DFT results

crystal & space group & case & method & calculated E_g [eV] & experimental value \\
\hline
Au2AlAsSe4 & I-4 & - & HSE12s & 1.32 & - \\
Zr6CrAs2 & P-62m & - & PBEsol+DMFT & 0.00 & - \\
CsCl-type TlBr & Pm-3m & - & MS0 & 2.35 & band gap 2.68 eV \\
MnCoZrSi2 & I-4m2 & - & DFT-HSE06 & 0.00 & - \\
C6H14P4O4Te2 & P-1 & -2.4% biaxial strain in the (001) plane & r2SCAN+D3(BJ) & 0.62 & - \\
Y4SnAsS2 & P2/m & with the lattice vectors of Y4SnSbS2 & HSE03 & 0.00 & - \\
W3S2Se4 & P3m1 & under uniaxial strain of +0.5% in the [11-20] direction & HSE06+D3 & 1.18 & - \\
In8P7As & Fmm2 & - & MGGAC & 1.66 & - \\
Lu3ScGe4 & Cm & under biaxial strain of -1% in the (010) plane & DFT-HSE06 & 0.00 & - \\
Ti3SbTe6 & R-3 & on the lattice of Ti3VTe6 & r2SCAN+rVV10 & 0.00 & - \\
copper germanium selenide & Cmc2_1 & under biaxial strain of -1.5% in the (010) plane & N12-SX & 0.95 & unstrained Cu2GeSe3 (Imm2): band gap 0.8 eV (thermal gap) \\
TaNb3As2Bi2 & Cm & - & DFT (LDA) & 0.00 & - \\